DFT results

AuBi<sub>3</sub> (space group P4/mmm) by r²SCAN -> ΔE<sub>f</sub> 0.15 eV per atom
ZnSnN<sub>2</sub> (space group P-6m2) by r2SCAN+D3(BJ)-ATM -> electronic density of states near the Fermi level (within about 0.2 eV) 0.233 states/eV per atom, Fermi velocity averaged over the Fermi surface 2.986 10⁵ m/s
BaMgTe<sub>4</sub> (space group P2<sub>1</sub>/c) by PBE0@PBE -> computed E<sub>g</sub> (direct) 2.365 eV
ordered Ba<sub>0.5</sub>Sr<sub>0.5</sub>Hf<sub>0.5</sub>Zr<sub>0.5</sub>O<sub>3</sub> (space group Pmmm) by PBE0@PBE -> computed band-gap energy 5.97 eV
GeSi<sub>2</sub>N<sub>4</sub> (space group Pm), strained +1.5% in shear between [010] and [100] by GGA-PBE -> average nearest-neighbor distance ⟨d<sub>NN</sub>⟩ 1.763 Å, shortest center-to-vertex distance in the N coordination polyhedron 1.727 Å, maximum distance from N to its first-shell neighbors 1.849 Å
cubic CsPbBr<sub>3</sub>, strained +3.6% in shear between [001] and [110] by GGA-PBEsol -> strain energy E<sub>s</sub> 0.652 meV atom⁻¹, shearing stress 0.143 GPa
ordered CdTe<sub>0.5</sub>S<sub>0.5</sub> (space group P4/mmm) by r²SCAN -> polycrystalline shear modulus in the Voigt-Reuss-Hill approximation 30.43 GPa, VRH-averaged elastic modulus E 78.89 GPa, elastic stiffness constant C<sub>11</sub> 101.6 GPa, elastic stiffness constant C<sub>12</sub> 49.67 GPa, elastic stiffness constant C<sub>13</sub> 40.93 GPa, elastic stiffness constant C<sub>33</sub> 114.3 GPa
TiWN<sub>2</sub> (space group P-6m2) by BLYP+SOC (remark: doubtful: it includes the strain energy of another functional's geometry) -> ΔE<sub>f</sub> -0.90 eV per atom
TiO<sub>2</sub> (space group P6<sub>2</sub>22) by GGA-PBEsol -> conduction-band effective mass 1.13 m0 [experimental value: TiO2 (anatase, I41/amd): electron mass 1 m_e (single crystal)]
CdZnTe2 (space group R3m) by bond-order (force field) -> lowest optical phonon frequency at Γ (imaginary shown as negative) 62.15 1/cm
GdYPt<sub>2</sub>Bi<sub>2</sub> (space group R3m) by GGA-PBEsol -> max. atomic spin moment m<sub>s</sub> 6.815 μB
Zn2SSe (space group P-4m2), +1.5% biaxial strain in the (001) plane by Stillinger-Weber (force field) -> V/N 21.8 Å3/atom
ordered WS<sub>1.25</sub>Se<sub>0.75</sub> (space group P3m1) by LDA -> computed E<sub>g</sub> (direct) 0.946 eV
ε-Ti<sub>2</sub>N (space group P4<sub>2</sub>/mnm), -0.8% (001) biaxial strain by optB88-vdW -> electronic density of states near the Fermi level (within about 0.2 eV) 0.501 states/eV per atom
YZn<sub>3</sub> (space group Fm-3m), pressure: 3 GPa by GGA-PBEsol -> V/N 16.6 Å3/atom [experimental value: YZn3 (Pnma) at ambient pressure: volume 18.62 Å³/atom (diffraction)]
ordered Mg<sub>0.5</sub>Zn<sub>0.5</sub>O (space group Pmn2<sub>1</sub>) by GGA-PBEsol -> V/N 12.3 Å3/atom